Simulation summary

G0W0@HSE06 gives SrCuO2 [Cmcm] a smallest same-spin direct gap from G0W0 on top of HSE06 of 4.77 eV, a spin splitting of the conduction band edge (HSE06+G0W0) of 0.00 eV, a G₀W₀(HSE06) fundamental gap of 4.42 eV and a VBM exchange splitting ΔE_ex (G₀W₀/HSE06) of 0.00 eV. In the lab, it shows an optical gap of 1.42 eV (roughly, for light polarised along the Cu–O chains, at 300 K, by optical absorption and photoreflectance, on a single crystal).
G0W0@HSE06 predicts that molybdenum sesquioxide [#167] has a smallest same-spin direct gap from G0W0 on top of HSE06 of 2.81 eV, a spin splitting of the conduction band edge (HSE06+G0W0) of 0.00 eV, a G₀W₀(HSE06) fundamental gap of 2.75 eV and a VBM exchange splitting ΔE_ex (G₀W₀/HSE06) of 0.00 eV.
G0W0@HSE06 gives GaV₂O₆ [#8] a smallest same-spin direct gap from G0W0 on top of HSE06 of 2.26 eV, a spin splitting of the conduction band edge (HSE06+G0W0) of 0.00 eV, a G₀W₀(HSE06) fundamental gap of 2.21 eV and a VBM exchange splitting ΔE_ex (G₀W₀/HSE06) of 2.26 eV.
G0W0@HSE06 predicts that Cu₂ZnMnIn₂O₆ [#6] has a smallest same-spin direct gap from G0W0 on top of HSE06 of 2.23 eV, a spin splitting of the conduction band edge (HSE06+G0W0) of 0.00 eV, a G₀W₀(HSE06) fundamental gap of 2.03 eV and a VBM exchange splitting ΔE_ex (G₀W₀/HSE06) of 0.00 eV.